crystal, symmetry, functional, volume [Å³/atom], experiment
Ac1 In1 N2, "P6_3/mmc, #194", r2SCAN, 16, -
Br1 La1 Se1, "P2_1/c, #14", r²SCAN+rVV10, 32, -
K2PdSe2, Immm, r2SCAN, 27, -
Fe1 H6 Y2, "Fm-3m, #225", r2SCAN, 9, -
PdAlSi, F-43m, PBE, 17, -
Hf1 O8 W3, "P3m1, #156", HSE06, 12, -
zirconium diselenide (ZrSe2), "R-3m, #166", r²SCAN+D4, 27, -
LiI·H2O, "Pmma, #51", rev-vdW-DF2, 16, -
O8 Pt3 Sr2, "C2/m, #12", r2SCAN, 14, -
In1 Pb1, "I4_1/amd, #141", r2SCAN, 29, -
thorium dichloride (ThCl2), "P-3m1, #164", rev-vdW-DF2, 26, -
platinum digermanide (PtGe2), "Fm-3m, #225", r2SCAN, 18, PtGe2 (Pnnm): volume 17.39 Å³/atom (diffraction)